Compound; Space group; Case; Method; Remark; Result; experimental value
ordered TaTiGe0.5Si0.5; P4mm, #99; -; DFT-r2SCAN; -; "resistivity from phonons at 300 K (in the basal plane) 14.84 μΩ cm; resistivity from phonons at 300 K (along c) 46.06 μΩ cm; electron-phonon coupling constant λ 0.287; electrons' mean free path at 300 K 7.448 nm"; -
VMo7; P4/mmm, #123; -; DFT-r2SCAN; -; "resistivity from phonons at 300 K (in the basal plane) 6.316 μΩ cm; resistivity from phonons at 300 K (along c) 6.747 μΩ cm; electron-phonon coupling constant λ 0.328; electrons' mean free path at 300 K 13.51 nm"; -
BaRuP; P4/nmm, #129; keeping the SrRuP lattice; DFT-PBEsol; -; "resistivity from phonons at 300 K (in the basal plane) 61.16 μΩ cm; resistivity from phonons at 300 K (along c) 51.53 μΩ cm; electron-phonon coupling constant λ 0.469; electrons' mean free path at 300 K 3.379 nm"; -
LaPtCu4; P-6m2, #187; keeping the SrPtCu4 lattice; DFT-r2SCAN; -; "resistivity from phonons at 300 K (in the basal plane) 31.23 μΩ cm; resistivity from phonons at 300 K (along c) 14.11 μΩ cm; electron-phonon coupling constant λ 0.334; electrons' mean free path at 300 K 6.804 nm"; -
HfCo2Si2; I4/mmm; -; DFT-PBEsol; -; "resistivity from phonons at 300 K (in the basal plane) 18.55 μΩ cm; resistivity from phonons at 300 K (along c) 7.603 μΩ cm; electron-phonon coupling constant λ 0.217; electrons' mean free path at 300 K 10.43 nm"; -
Sc3Rh2Ag; P4/mmm, #123; -; DFT-r2SCAN; -; "resistivity from phonons at 300 K (in the basal plane) 14.49 μΩ cm; resistivity from phonons at 300 K (along c) 9.967 μΩ cm; electron-phonon coupling constant λ 0.237; electrons' mean free path at 300 K 11.19 nm"; -
RuCuAl2; R3m, #160; -; DFT-r2SCAN; -; "resistivity from phonons at 300 K (in the basal plane) 31.02 μΩ cm; resistivity from phonons at 300 K (along c) 15.51 μΩ cm; electron-phonon coupling constant λ 0.642; electrons' mean free path at 300 K 4.702 nm"; -
VTa3; P4/mmm, #123; keeping the VW3 lattice; DFT-PBEsol; -; "resistivity from phonons at 300 K (in the basal plane) 12.82 μΩ cm; resistivity from phonons at 300 K (along c) 12.50 μΩ cm; electron-phonon coupling constant λ 0.939; electrons' mean free path at 300 K 3.342 nm"; -
CaCu2GaAl; I-4m2, #119; -; DFT-r2SCAN; -; "resistivity from phonons at 300 K (in the basal plane) 8.930 μΩ cm; resistivity from phonons at 300 K (along c) 14.05 μΩ cm; electron-phonon coupling constant λ 0.397; electrons' mean free path at 300 K 9.917 nm"; -
MgV4AlC2; P-6m2; -; DFT-r2SCAN; -; "resistivity from phonons at 300 K (in the basal plane) 32.99 μΩ cm; resistivity from phonons at 300 K (along c) 108.0 μΩ cm; electron-phonon coupling constant λ 0.425; electrons' mean free path at 300 K 4.689 nm"; -
YIn3; P63/mmc, #194; -; DFT-PBEsol; -; "resistivity from phonons at 300 K (in the basal plane) 33.13 μΩ cm; resistivity from phonons at 300 K (along c) 32.76 μΩ cm; electron-phonon coupling constant λ 0.545; electrons' mean free path at 300 K 5.679 nm"; YIn3 (Pm-3m): resistivity 8 μΩ cm (single crystal, 295 K, four-wire resistance)
ZrTaRu; I4mm, #107; -; DFT-r2SCAN; -; "resistivity from phonons at 300 K (in the basal plane) 6.832 μΩ cm; resistivity from phonons at 300 K (along c) 16.37 μΩ cm; electron-phonon coupling constant λ 0.176; electrons' mean free path at 300 K 18.77 nm"; -
CaHfCu2; P4/mmm; -; DFT-r2SCAN; -; "resistivity from phonons at 300 K (in the basal plane) 22.05 μΩ cm; resistivity from phonons at 300 K (along c) 80.08 μΩ cm; electron-phonon coupling constant λ 0.408; electrons' mean free path at 300 K 4.857 nm"; -
SrLaCu2As2; P-3m1, #164; -; DFT-r2SCAN; -; "resistivity from phonons at 300 K (in the basal plane) 54.48 μΩ cm; resistivity from phonons at 300 K (along c) 766.5 μΩ cm; electron-phonon coupling constant λ 0.395; electrons' mean free path at 300 K 4.215 nm"; -
ordered ZrSiTe0.5Se0.5; P4mm, #99; -; DFT-PBEsol; doubtful; "resistivity from phonons at 300 K (in the basal plane) 20.41 μΩ cm; resistivity from phonons at 300 K (along c) 166.7 μΩ cm; electron-phonon coupling constant λ 0.090; electrons' mean free path at 300 K 28.38 nm"; -
IrCuZn4; P4/mmm; -; DFT-r2SCAN; -; "resistivity from phonons at 300 K (in the basal plane) 15.63 μΩ cm; resistivity from phonons at 300 K (along c) 15.01 μΩ cm; electron-phonon coupling constant λ 0.514; electrons' mean free path at 300 K 8.302 nm"; -
TiTa2N; P4/nmm, #129; keeping the TiV2N lattice; DFT-r2SCAN; -; "resistivity from phonons at 300 K (in the basal plane) 12.01 μΩ cm; resistivity from phonons at 300 K (along c) 31.16 μΩ cm; electron-phonon coupling constant λ 0.403; electrons' mean free path at 300 K 7.274 nm"; -
Ti4AsSiN2; P-6m2, #187; keeping the Ti4AuSiN2 lattice; DFT-r2SCAN; -; "resistivity from phonons at 300 K (in the basal plane) 24.13 μΩ cm; resistivity from phonons at 300 K (along c) 69.73 μΩ cm; electron-phonon coupling constant λ 0.594; electrons' mean free path at 300 K 3.939 nm"; -
Rh3Sn; I4/mmm, #139; -; DFT-PBEsol; -; "resistivity from phonons at 300 K (in the basal plane) 43.51 μΩ cm; resistivity from phonons at 300 K (along c) 65.56 μΩ cm; electron-phonon coupling constant λ 0.776; electrons' mean free path at 300 K 2.723 nm"; -
CuTiP2; P4/nmm, #129; -; DFT-r2SCAN; -; "resistivity from phonons at 300 K (in the basal plane) 19.45 μΩ cm; resistivity from phonons at 300 K (along c) 54.98 μΩ cm; electron-phonon coupling constant λ 0.366; electrons' mean free path at 300 K 6.517 nm"; -
Ti3Cu4Ga2; P-62m, #189; -; DFT-r2SCAN; -; "resistivity from phonons at 300 K (in the basal plane) 84.19 μΩ cm; resistivity from phonons at 300 K (along c) 26.25 μΩ cm; electron-phonon coupling constant λ 0.287; electrons' mean free path at 300 K 5.082 nm"; -
Y2HfIn3; P4/mmm, #123; keeping the Sc2HfIn3 lattice; DFT-r2SCAN; -; "resistivity from phonons at 300 K (in the basal plane) 17.67 μΩ cm; resistivity from phonons at 300 K (along c) 46.63 μΩ cm; electron-phonon coupling constant λ 0.311; electrons' mean free path at 300 K 7.316 nm"; -
Co2AgSi2; P4/mbm; on the lattice of Co2CuSi2; DFT-PBEsol; -; "resistivity from phonons at 300 K (in the basal plane) 10.61 μΩ cm; resistivity from phonons at 300 K (along c) 10.61 μΩ cm; electron-phonon coupling constant λ 0.108; electrons' mean free path at 300 K 20.55 nm"; -
Zn2Al7; P-31m; -; DFT-r2SCAN; doubtful; "resistivity from phonons at 300 K (in the basal plane) 3.613 μΩ cm; electron-phonon coupling constant λ 0.446"; -
Hf2WB2; P4/mbm, #127; -; DFT-r2SCAN; -; "resistivity from phonons at 300 K (in the basal plane) 19.96 μΩ cm; resistivity from phonons at 300 K (along c) 9.316 μΩ cm; electron-phonon coupling constant λ 0.360; electrons' mean free path at 300 K 8.318 nm"; -
Zr2O; P-3m1, #164; -; DFT-PBEsol; -; "resistivity from phonons at 300 K (in the basal plane) 42.23 μΩ cm; resistivity from phonons at 300 K (along c) 17.17 μΩ cm; electron-phonon coupling constant λ 0.424; electrons' mean free path at 300 K 6.506 nm"; -
Mo4AlGeC2; P-6m2, #187; -; DFT-r2SCAN; -; "resistivity from phonons at 300 K (in the basal plane) 29.27 μΩ cm; resistivity from phonons at 300 K (along c) 264.8 μΩ cm; electron-phonon coupling constant λ 0.933; electrons' mean free path at 300 K 2.885 nm"; -
Hf4RuAlC2; P-6m2; -; DFT-r2SCAN; -; "resistivity from phonons at 300 K (in the basal plane) 58.17 μΩ cm; resistivity from phonons at 300 K (along c) 97.78 μΩ cm; electron-phonon coupling constant λ 0.661; electrons' mean free path at 300 K 3.092 nm"; -
Ir3Ge; I4/mcm, #140; -; DFT-r2SCAN; -; "resistivity from phonons at 300 K (in the basal plane) 97.03 μΩ cm; resistivity from phonons at 300 K (along c) 72.47 μΩ cm; electron-phonon coupling constant λ 0.561; electrons' mean free path at 300 K 3.067 nm"; -
Ti3Cu4Si2; P-62m, #189; keeping the Ti3Cu4Ge2 lattice; DFT-r2SCAN; doubtful; "resistivity from phonons at 300 K (in the basal plane) 84.49 μΩ cm; resistivity from phonons at 300 K (along c) 70.68 μΩ cm; electron-phonon coupling constant λ 0.274; electrons' mean free path at 300 K 3.705 nm"; -
W2AlSi3; P4mm, #99; -; DFT-PBEsol; -; "resistivity from phonons at 300 K (in the basal plane) 17.49 μΩ cm; resistivity from phonons at 300 K (along c) 57.00 μΩ cm; electron-phonon coupling constant λ 0.243; electrons' mean free path at 300 K 8.698 nm"; -
Zr2As; P-62m, #189; keeping the Ti2As lattice; DFT-r2SCAN; -; "resistivity from phonons at 300 K (in the basal plane) 65.35 μΩ cm; resistivity from phonons at 300 K (along c) 98.50 μΩ cm; electron-phonon coupling constant λ 0.423; electrons' mean free path at 300 K 4.200 nm"; -